DFT results

formula & symmetry & case & measured & theory & remark & result \\
\hline
ordered Sc0.5In0.5N & P-4m2, tetragonal & - & - & DFT (r2SCAN) & - & volume 15.0 Å³/atom \\
Sc3Sb2S & P-3m1, trigonal & - & - & Ziman's formula (on r2SCAN's electron-phonon coupling, with PBEsol's spin-orbit correction) & - & rise of the phonon-limited resistivity with temperature at 300 K 0.370 % per K \\
V2SnC MAX phase & P63/mmc & - & - & DFT (PBEsol) & - & bulk modulus 147 GPa \\
GaAsF6 & R-3 & - & - & r2SCAN+rVV10 & - & net moment 0.00 μB/atom \\
BaSnSb2 & Pnma, orthorhombic & (301) slab & - & r2SCAN+rVV10 & - & surface energy 0.44 J/m2 \\
Y2AlGe3 & Pnma, orthorhombic & (100) slab & - & DFT (PBEsol) & - & work function 4.14 eV \\
PbSnTe2 & R-3m, rhombohedral & (10-17) slab & - & r2SCAN+rVV10 & - & surface energy 0.38 J/m2 \\
NiAs-type vanadium monophosphide & - & - & - & DFT (r2SCAN) & - & largest atomic moment 1.15 μB; magnetisation 0.00 T; size of the spin polarisation at Fermi level 0.00 %; lead of parallel spins over the best other order -67 meV per magnetic atom \\
KAg3Te2 & C2/m, monoclinic & (001) slab & - & r2SCAN+rVV10 & - & surface energy 0.31 J/m2 \\
RhTi3S6 & R-3 & (11-20) surface & - & DFT (r2SCAN) & - & surface energy 0.68 J/m2 \\
Fe5Co4Ge & C2/m, monoclinic & - & - & DFT (r2SCAN) & - & mean ε2 of the transitions between bands from 800 to 2500 nm 38.5; mean absorption of a small sphere in water from 700 to 1350 nm 5.0 μm² per μm³; mean absorption of a small sphere in water from 400 to 700 nm 13.7 μm² per μm³ \\
Ba2SiSe4 & P21/m & - & - & DFT (r2SCAN) & - & computed least direct gap 2.85 eV \\
double perovskite Ba2ScNbO6 & - & - & - & DD-r2SCANH with spin-orbit coupling & - & excess of the least direct gap over the band gap by DD-r2SCANH 0.00 eV \\
ordered CdSe0.2S0.8 & I-4, tetragonal & temperature: 600, bands: hse06, carriers: holes, doping: 19 & - & r2SCAN's bands fitted to HSE06's (with spin-orbit coupling) & - & band gap of the bands used, in HSE06 with spin-orbit coupling 1.95 eV \\
ordered Hg0.5Cd0.5BeS2 & I-42m, tetragonal & - & - & r2SCAN+rVV10 with independent particles and HSE06's gap, where absorption reaches 1 per μm & - & photon energy at which absorption reaches 1 per μm 2.69 eV \\
Ag2MoO4 & Fd-3m & - & highest zone-centre phonon = 873 cm⁻¹ (powder, micro-Raman) & DFT (r2SCAN) & without LO-TO splitting & top optical phonon 863 cm-1 \\
Lu6FeBi2 & P-62m, hexagonal & - & - & r2SCAN+rVV10 & - & bulk modulus 67 GPa \\
stannic sulfide & R-3m, rhombohedral & - & - & full matrix elements in PBEsol, on HSE06's bands & not converged & electron mobility from full matrix elements 98 cm²/(V s) \\
Ba3SbBO3 & P6_3/mmc, hexagonal & temperature: 900, bands: hse06, carriers: holes, doping: 19 & - & perturbation theory (r2SCAN) & - & electronic permittivity, as AMSET was given it 5.0 \\
Sn2S & Cmcm, orthorhombic & - & - & optB86b-vdW & - & volume 30.1 Å³/atom \\
Ca5Cr2N7 & P-1, triclinic & - & - & DFT (r2SCAN) & - & density 3.38 g/cm³; energy above competing phases -14 meV/atom; cohesive energy 4.82 eV/atom \\
Mo3Sb2O12 & P2_1/c, monoclinic & - & - & HSE06, of the electrons alone, at long wavelengths & - & birefringence 0.196; refractive index 1.984 \\
Ba2SrUO6 & P21/c & (011) surface & - & DFT (r2SCAN) & perhaps lowered by a distortion & surface energy 0.92 J/m2 \\
L21 Pd2MnAl & - & - & - & DFT (r2SCAN) & - & bulk modulus 155 GPa \\
chalcopyrite copper aluminum selenide & - & temperature: 600, carriers: holes, doping: 19 & CuAlSe2 (I-42d): band gap = 2.5 eV (optical absorption and thermoreflectance) & r2SCAN's bands with HSE06's correction to the gap (with spin-orbit coupling) & - & computed band gap with spin-orbit coupling 2.26 eV \\
BiSc2O2 & I4/mmm & - & - & DFT (r2SCAN) & - & shear modulus 36 GPa; Young's modulus 94 GPa \\
CaGe4O9 & P321, trigonal & - & - & hybrid DFT (HSE06) & - & net moment 0.00 μB/atom \\
Ni2ScO4 & I4_1/a, tetragonal & (100) slab & - & DFT (r2SCAN) & - & surface energy 2.27 J/m2 \\
Sc2Ti2O7 & Fd-3m, cubic & - & - & hybrid DFT (HSE06) & - & computed band gap 3.96 eV \\
LaAgOSe & P4/nmm, tetragonal & - & - & AMSET without the carriers' screening of phonons (r2SCAN's bands fitted to HSE06's, with spin-orbit coupling) & - & share of polar phonons in the pure crystal's scattering of holes at 900 K 99 %; ratio of the best axis's peak power factor with holes at 900 K by AMSET to the worst axis's at that doping 8.7; peak power factor with holes at 900 K by AMSET along the best axis 5.8 μW/(cm K²); conductivity with 10¹⁹ holes per cm³ at 900 K by AMSET 5 S/cm; mobility with 10¹⁹ holes per cm³ at 900 K by AMSET 3 cm²/(V s) \\
aluminium monoselenide & R3m, rhombohedral & - & - & G0W0@r2SCAN (with r2SCAN's spin-orbit coupling added) & - & computed least direct gap by G0W0 with spin-orbit coupling 3.49 eV; computed excess of the least direct gap over the band gap by G0W0 with spin-orbit coupling 1.08 eV \\
titanium monoarsenide & P6_3/mmc, hexagonal & - & - & DFT (r2SCAN) & - & shear modulus 79 GPa; Young's modulus 197 GPa \\